| Crystal | Symmetry | Case | Theory | Remark | Result | lab value |
|---|---|---|---|---|---|---|
| wurtzite SiGe | P63mc | +2% uniaxial strain along [1-100], other dimensions held | LDA | without LO-TO splitting | highest zone-center phonon 408 cm⁻¹ | Si0.5Ge0.5 (diamond-type random alloy, Fd-3m): highest zone-centre phonon 490 cm⁻¹ (film, 300 K, Raman scattering) |
| Pb₂HgS₂Se | No. 156 | - | GW (G₀W₀@PBE) | - | calculated band gap 0.6 eV | - |
| CuGeVO₄ | No. 63 | - | r²SCAN | - | magnetic moment 0.0 μB per atom | - |
| PbMg₄S₅ | No. 139 | - | GGA-PBEsol | - | formation energy -1.2 eV per atom | - |
| ZrReS₂Te₂ | No. 187 | pressure: 1.5 GPa | r2SCAN+D3(BJ) | - | change in volume -3.840 % | - |
| PbTiCl₃I₃ | - | isolated sheet, biaxial strain ε∥ = +1.6% | GGA-PBEsol | - | ionization energy 6.5 eV | - |
| KLaHf₂O₆ | No. 123 | - | MS2 | doubtful: it includes the strain energy of another functional's geometry | formation energy -3.5 eV per atom | - |
| wurtzite InN | No. 186 | under biaxial strain of +3% in the (0001) plane | GGA-PBEsol | - | lowest optical phonon at the zone centre (negative if imaginary) 89.58 cm⁻¹ | - |